Simulation summary

| Compound | Symmetry | Case | Method | Remark | Result | experimental value |
|---|---|---|---|---|---|---|
| t-HfO$_2$ | - | - | PBEsol | - | unit-cell edge length a 3.552 angstrom; c lattice constant 5.131 angstrom; mass density 10.80 g/cm^3; nearest-neighbor distance averaged over all atoms 2.057 angstrom; shortest Hf–X distance (X in the first shell) 2.057 angstrom; maximum distance from Hf to its first-shell neighbors 2.057 angstrom | HfO2 (phase not stated): density 10.108 g/cm³ (X-ray diffraction) |
| monoclinic ruthenium cobalt silicide (RuCoSi$_2$) | P2$_1$, No. 4 | -2% (001) biaxial strain | MACE-MPA-0 (machine-learned potential) | - | mean atomic volume 11.8 Å^3/atom | - |
| hexagonal tungsten tin sulfide (WSnS$_4$) | P-6m2, No. 187 | - | r2SCAN+D3(BJ) | - | E$_f$ -0.53 eV per atom | - |
| Bi3SbSTe5 | P1 | +1.5% shear strain between [010] and [100] | HSE06@PBE | - | calculated energy gap 0.60 eV | - |
| Th5Sb3 | P63/mcm | at 8 GPa | r2SCAN | - | density of states within about 0.4 eV of the Fermi energy 0.971 states/eV per atom | - |
| 1T-PtSe2 | P-3m1 | - | r2SCAN+rVV10 | doubtful: it relaxed to a cell whose proportions differ from the given one's by over 8%; without LO-TO splitting | top zone-centre optical mode 227 cm⁻¹ | - |
| MgGd2Ge2 | P4/mbm | +0.5% biaxial strain in the (100) plane | PBEsol | - | net magnetic moment μ 2.83 μB per atom | - |
| trigonal PbReS$_2$Se$_2$ | P3m1, No. 156 | - | r2SCAN+rVV10 | - | calculated energy gap 0.00 eV | - |
| trigonal TaSi$_7$C$_8$ | P3m1, No. 156 | - | PBE | - | density of states within about 0.4 eV of the Fermi energy 0.166 states/eV per atom | - |
| 2H-MoTe2 | P63/mmc | -2% uniaxial strain along [11-20] | vdW-DF-cx | - | ΔE vs. the undeformed cell 4.149 meV per atom; uniaxial stress (tension positive) -2.671 GPa | - |
| orthorhombic PbGe$_2$SiO$_8$ | Cmmm, No. 65 | - | MACE-MPA-0+D3(BJ) (machine-learned potential) | - | E$_f$ -1.84 eV per atom | - |
| fcc Ni | - | -0.75% (001) biaxial strain | WC | - | density of states within about 0.2 eV of the Fermi energy 1.686 states/eV per atom; mean magnitude of the group velocity on the Fermi surface 2.822 10⁵ m/s; spin polarization near the Fermi level -79.29 %; largest atomic spin magnetic moment 0.684 Bohr magnetons | unstrained Ni (Fm-3m): ordered moment 0.62 μB (for Ni, neutron scattering) |
| Pt8SiGe3 | P-6m2 | - | LAK | - | calculated energy gap 0.00 eV | - |
| monoclinic vanadium titanium zirconium nitride (VTi$_2$ZrN$_4$) | P2/m, No. 10 | - | WC | - | density of states within about 0.2 eV of the Fermi energy 0.440 states/eV per atom; spin polarization near the Fermi level 0.54 %; largest atomic spin magnetic moment 0.759 Bohr magnetons | - |
| Cs4BiTaCl12 | R-3m | - | PBE+D3(BJ) | - | E$_f$ -1.77 eV per atom | - |
| β-Pb$_3$P$_2$O$_8$ | - | - | HSE06@PBE | - | calculated energy gap 4.58 eV | - |
| monoclinic cesium bisulfate | - | (100)-plane biaxial strain: -1.5% | PBE+D3(BJ) | - | mean atomic volume 15.7 Å^3/atom | unstrained CsHSO4 (P21/c): volume 16.35 Å³/atom (diffraction) |
| tetragonal BaSrCa$_2$Ti$_4$O$_{12}$ | I4/mmm, No. 139 | - | CHGNet 0.3.0 (machine-learned potential) | - | mean atomic volume 12.2 Å^3/atom | - |
| Al3GaO6 | R-3 | - | r2SCAN | doubtful: it includes the strain energy of another functional's geometry | energy relative to the ordered R3 structure 1.174 meV per atom | - |
| layered α-LiAlO$_2$ | - | (0001) biaxial strain, ε$_∥$ = +2.4%, ε$_⊥$ = 0 | PBEsol | - | lowest zone-center optical phonon frequency (negative if imaginary) 225.3 cm⁻¹; average ε$_∞$ 3.155 | - |
| rhombohedral SiMoN$_2$ | R-3m, No. 166 | - | PBE | doubtful: it includes the strain energy of another functional's geometry | E$_f$ -0.42 eV per atom | - |
| wadsleyite (Mg$_2$SiO$_4$) | Imma, No. 74 | -0.5% axial strain in the [001] direction | PBEsol | - | unit-cell edge length a 5.719 angstrom; cell parameter along the b axis 11.47 angstrom; c lattice constant 8.220 angstrom; mass density 3.465 g/cm^3; nearest-neighbor distance averaged over all atoms 1.787 angstrom; shortest Mg–X distance (X in the first shell) 2.019 angstrom | Mg2SiO4 (Imma): a = 5.698, b = 11.438, c = 8.257 Å (diffraction, on the paper's own axes); unstrained Mg2SiO4 (wadsleyite, Imma): density 3.474 g/cm³ |
| SnSiC2 | R3m | - | SevenNet-0 (machine-learned potential) | - | lowest zone-center optical phonon frequency (negative if imaginary) 173.7 cm⁻¹ | - |
| trigonal PbSi$_4$C$_4$Sn | P3m1, No. 156 | +0.8% (0001) biaxial strain | rSCAN | - | density of states within about 0.2 eV of the Fermi energy 0.160 states/eV per atom | - |
| hexagonal chromium molybdenum boride (CrMoB$_4$) | P-6m2, No. 187 | - | PBE | - | E$_f$ -0.42 eV per atom | - |
| hcp Cu | - | - | PBE | - | mean atomic volume 12.1 Å^3/atom | Cu (Fm-3m): volume 11.81 Å³/atom (diffraction) |
| FeTeS | P21/c | -1% uniaxial strain along [010] | PBE | doubtful | density of states within about 0.4 eV of the Fermi energy 0.521 states/eV per atom | - |
| trigonal zinc manganese telluride (ZnMn$_2$Te$_3$) | P-3m1, No. 164 | - | PBE | - | density of states within about 0.4 eV of the Fermi energy 0.308 states/eV per atom; largest atomic spin magnetic moment 4.088 Bohr magnetons | - |
| tetragonal TlGaBi$_2$ intermetallic | P4/mmm, No. 123 | +2% (001) biaxial strain | PBEsol | - | perpendicular strain ε$_⊥$ along the (001) normal -2.576 % | - |
| Ag2TiWS6 | R3 | - | PBE | - | mean atomic volume 19.9 Å^3/atom | - |
| tetragonal lead zinc sulfide (PbZn$_4$S$_5$) | I-4m2, No. 119 | with the lattice vectors of CdZn$_4$S$_5$ | PBE | - | hole effective mass (harmonic mean over directions) 0.420 m0 | - |
| Li2PdBr4 | P4/mmm | - | PBE | - | lowest zone-center optical phonon frequency (negative if imaginary) -131.3 cm⁻¹ | - |